r2SCAN run on trigonal Pd6B [P-3m1], no spin finished: volume = 14 Å³/atom
r²SCAN+rVV10 run on tetragonal Hf9Ta10O16H13 [I-4m2], (103) face finished: surface energy = 2.2 J/m2
r2SCAN run on cubic La2AgIn [Fm-3m] finished: density = 6.96 g/cm³, energy above competing phases = 18 meV/atom, cohesive energy = 3.74 eV/atom, states at Fermi level = 0.83 per eV per atom
r2SCAN run on Tm2S3 [C2/m] finished: volume = 30 Å³/atom; vs measured: Tm2S3 (R-3c): volume 24.11 Å³/atom (diffraction)
r2SCAN run on tetragonal Li4BeSe3 [I41/a], (103) face (remark: perhaps lowered by a distortion) finished: surface energy = 0.3 J/m2
r2SCAN run on triclinic LaNiB [P-1] finished: volume = 17 Å³/atom
r2SCAN run on orthorhombic Li6TiSi [Pmn21] finished: volume = 20 Å³/atom
r²SCAN+rVV10 run on hexagonal Laves phase NbFe2 finished: shear modulus = 96 GPa, Young's modulus = 244 GPa
HSE06 run on monoclinic YCr2ZrO6 [P21] finished: calculated least direct gap = 1.36 eV
r2SCAN run on GaRuO3 [P21/c] finished: formation energy = -1.5 eV/atom
r²SCAN+rVV10 run on monoclinic MgAuInSe2 [P21/m] finished: density = 7.13 g/cm³, energy above competing phases = 39 meV/atom, cohesive energy = 3.56 eV/atom, states at Fermi level = 0.08 per eV per atom
r2SCAN run on cubic Mn4Si3 [I-43d] finished: largest atomic moment = 3.01 μB, magnetisation = 1.47 T, size of the spin polarisation at Fermi level = 21 %, lead of parallel spins over the best other order = 33 meV per magnetic atom
r2SCAN run on tetragonal Pt2CoGa [I4/mmm] finished: net magnetic moment = 0.5 μB/atom
r²SCAN+rVV10 run on orthorhombic CSb7 [Fmmm] finished: density = 6.61 g/cm³, energy above competing phases = 280 meV/atom, cohesive energy = 3.13 eV/atom, states at Fermi level = 0.35 per eV per atom
PBEsol+DMFT at 600 K with a fixed double counting run on orthorhombic CrCoSi [Pnma], double counting: fixed, bands: pbesol, kelvin: 600 finished: magnetic ions' share of the states at the poorer edge of the gap by DMFT, taken as 0 if there is no gap or a wide band sets it = 0.00 %
r2SCAN run on Sc16PtGa6Al9 [Fm-3m] finished: formation energy = -0.6 eV/atom